Computed values

2H-SiC in P63mc, -1.5% uniaxial strain along [0001] by DFT (PBEsol) -> volume per atom 10.2 Å^3/atom [experimental value: unstrained SiC (P63mc): volume = 10.34 Å³/atom (diffraction)]
MoRu in P-6m2, at 5 GPa by r2SCAN meta-GGA -> volume per atom 14.3 Å^3/atom
K4AgAuSbAs in Cm by SevenNet-0 (machine-learned potential) -> volume per atom 33.0 Å^3/atom
InAlO3 in R32 by RPBE -> theoretical minimum vertical band gap 2.719 eV
KNCO in R3m by SevenNet-0 (machine-learned potential) -> ΔEf -1.08 eV atom⁻¹
Sn3CGe2 in I-4m2, +4.5% uniaxial strain along [110], other dimensions held by DFT (PBEsol) -> near-Fermi-level density of states (DOS, window half-width ≈ 0.2 eV) 0.187 states/eV per atom, energy difference ΔE with respect to the unstrained lattice 14.17 meV/atom, uniaxial stress (tension positive) 4.338 GPa
NaCu4Bi2 in R-3m by MACE-MPA-0 (machine-learned potential) (remark: doubtful: it relaxed to a cell whose proportions differ from the given one's by over 8%; without LO-TO splitting) -> highest optical phonon frequency at Γ 180 cm⁻¹
HfTi3Si4 in Pmm2 by DFT (PBE) -> near-Fermi-level density of states (DOS, window half-width ≈ 0.2 eV) 0.518 states/eV per atom
Mn3AsC in Pm-3m by revTPSS (remark: not the ground state) -> net magnetization 0.56 μB/atom
AgCu3Ni2Sn2 in Amm2, +3% biaxial strain in the (010) plane by PET-MAD-S 1.6 (machine-learned potential) -> energy difference ΔE with respect to the unstrained lattice 11.73 meV/atom, average of the two in-plane principal stresses (tension taken as positive) 4.472 GPa
AgAlNCl in R3m by r2SCAN+D4 -> theoretical bandgap 0.00 eV
Pb3Se2Te in P-3m1 by PET-OMat-S (machine-learned potential) -> ΔEf -0.51 eV atom⁻¹
WMoS4, sheet, +3.2% uniaxial strain along a shortest lattice vector, other dimensions held by DFT (PBEsol) -> E_vac − E_VBM 5.82 eV
HgZnS2 in P3m1 by r2SCAN meta-GGA (remark: without LO-TO splitting) -> highest optical phonon frequency at Γ 329 cm⁻¹
titanium(III) fluoride, freestanding sheet, -2% biaxial strain in its plane by DFT (PBEsol) (remark: doubtful: two programs disagree under PBEsol) -> work function φ 4.80 eV
ZrNi4Zn in F-43m by SevenNet-l3i5 (machine-learned potential) -> volume per atom 13.0 Å^3/atom
Heusler LiNi2Sn by PBEsol+SOC -> near-Fermi-level density of states (DOS, window half-width ≈ 0.2 eV) 0.641 states/eV per atom, mean Fermi speed 5.155 10⁵ m/s
sodium yttrium sulfide in R-3m by DFT (PBE) -> theoretical minimum vertical band gap 3.116 eV
Mg2HgZnTe4 in Cm by PBE0@PBE -> theoretical minimum vertical band gap 2.405 eV
Pd3Ni5Si8 in Cm, -1.5% uniaxial strain along [001] by PET-OMat-S (machine-learned potential) -> energy difference ΔE with respect to the unstrained lattice 1.224 meV/atom, uniaxial stress (tension positive) -2.008 GPa
Ca2TiNbO6 in P4/mmm by SCAN -> volume per atom 12.1 Å^3/atom
GeSiO4 in I-4 by PBE0@PBE -> theoretical bandgap 7.57 eV
Sc3InN4 in C2/m by revPBE -> hole eff. mass (directional harmonic avg.) 0.599 m0
Ge5SnN8 in Pm by r2SCAN meta-GGA (remark: doubtful) -> hole eff. mass (directional harmonic avg.) 5.721 m0
CaCu2Ge2 in I4/mmm by PET-OMat-S (machine-learned potential) -> volume per atom 17.7 Å^3/atom
Cd2ZnS2Se in P3m1, +6.75% shear strain between [0001] and [1-100] by DFT (PBE) -> avg. NN distance rNN 2.509 Å, shortest Zn nearest-neighbour distance 2.464 Å, maximum first-shell Zn–neighbour separation r_max 2.496 Å
4H-germanium in P63/mmc, +1.5% biaxial strain in the (0001) plane by DFT (PBE) (remark: without LO-TO splitting) -> highest optical phonon frequency at Γ 280 cm⁻¹ [experimental value: unstrained Ge (diamond, Fd-3m): highest zone-centre phonon = 300.7 cm⁻¹ (single crystal, 298 K, Raman scattering)]
CuZnO2 in P-4m2 by r2SCAN meta-GGA -> near-Fermi-level density of states (DOS, window half-width ≈ 0.4 eV) 0.475 states/eV per atom, spin polarisation near the Fermi level -80.85 %, max. atomic spin moment ms 0.605 μB
ScBN2 in Pmm2, on the lattice of AlBN2 by rev-vdW-DF2 -> avg. NN distance rNN 1.542 Å, average nearest-neighbor distance at the 3-coordinate Sc site 1.833 Å
cubic cobalt monogermanide by DFT (PBEsol) (remark: doubtful: it includes the strain energy of another functional's geometry) -> ΔEf -0.23 eV atom⁻¹
VSiC2 in P3m1, spins ferromagnetic by DFT (PBE) -> ΔEf 0.07 eV atom⁻¹
PbSiGe2 in Cm by PET-OMat-S (machine-learned potential) -> modulus of rigidity (Hill average) 28.52 GPa, Hill-averaged Young's modulus 71.62 GPa